Computed values

AuAgF4 [I4/mcm, No. 140], -1% isotropic strain within the (001) plane by r²SCAN → unit-cell parameter a 5.647 Å, length of lattice vector c 10.90 Å, theoretical density 7.281 g cm⁻³, ⟨dNN⟩ 2.048 Å, shortest Ag–neighbor distance in the first coordination shell 2.478 Å, longest Ag bond length in the first coordination shell 2.478 Å; vs lab value: unstrained AuAgF4 (I4/mcm): a = 5.791, c = 10.817 Å (synchrotron powder XRD)
Ni2Si [Pnma, No. 62], -1.5% isotropic strain within the (001) plane by GGA-PBEsol → mean density of states in a window of roughly ±0.4 eV centred on EF 0.417 states/eV per atom, E(ε) − E(0) 5.188 meV atom⁻¹, mean in-plane stress σ∥ (positive = tensile) -5.149 GPa
ilmenite TiFeO3 [R-3], +2% uniaxial strain along [0001] by r²SCAN → magnetization M 0.80 μB/atom
AlGaIn2N4 [Pm, No. 6] by DFT-LDA → calculated smallest valence-to-conduction band gap at the same k-point 0.537 eV